Compound; Space group; Case; experimental value; Method; Remark; Result
delta-WN; P-6m2; -; volume = 10.23 Å³/atom (diffraction); optB88-vdW; -; V/N 10.3 Å3/atom
GeSiO4; P21/c; -; -; r2SCAN; doubtful; hole conductivity effective mass (directional harmonic mean) 1.461 m_0
Zn₂SnGeO₆; R3; ε_biax = +2.4% in the (0001) plane; -; LDA; doubtful; strain energy per atom 14.79 meV atom⁻¹
TaNb₃As₂Sb₂; Pmm2; -; -; PBEsol; without LO-TO splitting; top zone-centre optical mode 257 1/cm
B₄N₃P; P-6m2; -; -; PBE+D3(BJ); -; E_form -0.22 eV atom⁻¹
Al3InP4; P-43m; +1% biaxial strain in the (001) plane; -; GFN1-xTB (tight binding); -; "strain energy per atom 1.228 meV atom⁻¹; mean in-plane normal stress in the tension-positive convention 0.866 GPa"
Mg2TiSiO6; R3; -3% uniaxial strain along [1-100]; -; PET-MAD-S 1.6 (machine-learned potential); -; "strain energy per atom 8.795 meV atom⁻¹; uniaxial stress (tension positive) -9.999 GPa"
Cs2AgBiCl6; P4/mmm; at 6 GPa; Cs2AgBiCl6 (Fm-3m) at ambient pressure: volume = 31.43 Å³/atom (293 K, diffraction); PBE; -; V/N 28.2 Å3/atom
intermetallic Au₃Ag₃Sn₂; Pmm2; -; -; SevenNet-0 (machine-learned potential); -; V/N 20.2 Å3/atom
cadmium zinc oxide (CdZn₃O₄); R3m; -; CdZn3O4 (alloy, P63mc): band gap = 2.46 eV (film, near-band-edge luminescence); revTPSS; doubtful: the gap is so narrow that the bands may be crossed or inverted; calculated E_gap 0.07 eV
SnSiN₂O; Cc; -; -; PBE; -; average distance from the Sn site to its 4 nearest neighbors 2.029 Å
barium lead tin oxide (BaPbSn₂O₆); Amm2; ε_biax = +1% in the (001) plane; -; r2SCAN; -; "strain energy per atom 2.699 meV atom⁻¹; mean in-plane normal stress in the tension-positive convention 3.048 GPa"
intermetallic PdNi₅Sn₂; Pmm2; +6.75% shear deformation between [100] and [010]; -; MACE-MPA-0 (machine-learned potential); -; "strain energy per atom 11.39 meV atom⁻¹; τ_shear 3.888 GPa"
cadmium zinc chloride (CdZnCl₄); C2/m; +3% shear deformation between [010] and [001]; -; PBE+D3(BJ); -; "strain energy per atom 1.323 meV atom⁻¹; τ_shear 0.618 GPa"
intermetallic HfTa₂; Fd-3m; keeping the HfV₂ lattice; -; PBEsol; -; DOS(E_F) 1.635 states/eV per atom
MgCdGe₂P₄; I-4; -; -; PBEsol; -; "lattice parameter a 5.734 Å; unit-cell parameter c 10.71 Å; theoretical density 3.829 g/cm3; mean nearest-neighbor separation 2.382 Å; shortest Mg nearest-neighbour distance 2.521 Å; maximum distance from Mg to its first-shell neighbors 2.521 Å"